With rSCAN, we obtain for VO2F in P4/mmm (on the lattice of NbO2F) a calculated band gap E_g of 0.00 eV.
With PBE0@PBE, we obtain for Rb4SnS4 in P-43m (on the lattice of Cs4SnS4) a calculated band gap E_g of 3.66 eV.
Calculations on Ta3W3N4 in P4mm (+0.75% uniaxial strain along [001]) with optB88-vdW yield a calculated band gap E_g of 0.00 eV.
With PBEsol0, we obtain for InGa3AlP5 in R3m a calculated band gap E_g of 2.53 eV.
When TiO2 (anatase, I41/amd) is measured, the band gap is 3.2 eV. Calculations on fluorite TiO2 in Fm-3m with LDA+U yield a calculated band gap E_g of 1.81 eV.
Calculations on LiNbO2S in Cc (+2.25% biaxial strain in the (001) plane) with r²SCAN yield a calculated band gap E_g of 0.78 eV.
With PBE, we obtain for HfSi in Fm-3m a calculated band gap E_g of 0.00 eV.
Calculations on SnWS3Se in P3m1 with HSE06 yield a calculated band gap E_g of 0.00 eV.
Experimentally, unstrained HfO2 (phase not stated) has a band gap of 6.0 eV. With HSE06@PBE, we obtain for rutile HfO2 in P4_2/mnm (+3.6% biaxial strain in the (001) plane, other dimensions held) a calculated band gap E_g of 5.55 eV.
With LDA, we obtain for CuRuRhNiAl4 in Pmm2 a calculated band gap E_g of 0.00 eV.
With LDA, we obtain for ordered Cd0.5Zn0.5O in P-4m2 (remark: doubtful: so small a gap may close between the k-points) a calculated band gap E_g of 0.06 eV.
Measurements on Sr2FeTaO6 (alloy, Pnma) find a band gap of 2.08 eV (nanostructure, diffuse reflectance). Calculations on Sr2FeTaO6 in P4/mmm with WC yield a calculated band gap E_g of 0.00 eV.
With PBE0, we obtain for CdHgSe2 in P-4m2 (-1.5% biaxial strain in the (001) plane) a calculated band gap E_g of 0.90 eV.
With HSE06@PBE, we obtain for GeSiN2O in P2_1 (-2% uniaxial strain along [010]) a calculated band gap E_g of 5.25 eV.
Calculations on P-AuBr (+2.4% biaxial strain in the (001) plane) with r²SCAN+D3(BJ) yield a calculated band gap E_g of 1.99 eV.
With LDA, we obtain for CoNiGeSi in P21 (-0.5% biaxial strain in the (100) plane) a calculated band gap E_g of 0.00 eV.